DFT results

URh2Ge2 (P4/nmm) was studied in MS-B86bl (remark: not the ground state; doubtful: it includes the strain energy of another functional's geometry), where its E_f equals -0.53 eV/atom. TiW2CuCo8 (P3m1) was studied in DFT (r2SCAN), where its V/N equals 12.1 Å^3/atom. Within DFT-PBEsol, Sr4Al2C (I41/amd) is found to have an E_f of 0.18 eV/atom. Within r²SCAN+rVV10, FePdNi (I4mm) is found to have an electronic DOS in a window of about ±0.2 eV centered on the Fermi energy of 0.699 states/eV per atom, an avg. Fermi velocity vF of 4.313 10⁵ m/s, a DOS spin polarization near EF of -57.02 % and a maximum atom-resolved spin moment of 3.135 μ_B. ZrFeCo4 (F-43m) (-3.6% biaxial strain in the (001) plane, other dimensions held) was studied in DFT (r2SCAN), where its electronic DOS in a window of about ±0.2 eV centered on the Fermi energy equals 0.743 states/eV per atom, its DOS spin polarization near EF equals -54.57 %, its maximum atom-resolved spin moment equals 3.019 μ_B, its M_orb for the most magnetic atomic species equals 0.069 μ_B, its elastic strain energy equals 45.26 meV/atom and its mean in-plane normal stress in the tension-positive convention equals -17.47 GPa. TiBr2I2 (Cmmm) was studied in r²SCAN+D3(BJ), where its harmonic average of the effective mass of holes over crystal directions equals 1.243 m_e. hexagonal rubidium hexafluoromanganate(IV) (spins alternating (0001) planes) was studied in evGW0@r²SCAN, where its calculated minimum vertical band gap equals 8.083 eV. ZnLuAlSe4 (I-4) was studied in DFT-PBEsol, where its calculated minimum vertical band gap equals 2.504 eV. TiTaGaC (P-3m1) was studied in DFT-PBEsol, where its power reflection coefficient at 589 nm equals 48.38 %, its n(589 nm) equals 3.565, its extinction coefficient κ (λ = 589 nm) equals 2.605, its n(193 nm) equals 1.734 and its extinction coefficient κ (λ = 193 nm) equals 2.482. C17H22B10 (P-1) (at 6 GPa) was studied in r²SCAN+D3(BJ) (remark: doubtful), where its electron effective mass equals 2.47 m_e. Within DFT (LDA), zinc blende mercury telluride is found to have a V/N of 33.6 Å^3/atom. When it is measured, the volume is 33.85 Å³/atom (diffraction). Bi2Si3O9 (P63/m) was studied in TASK, where its harmonic average of the effective mass of holes over crystal directions equals 2.193 m_e.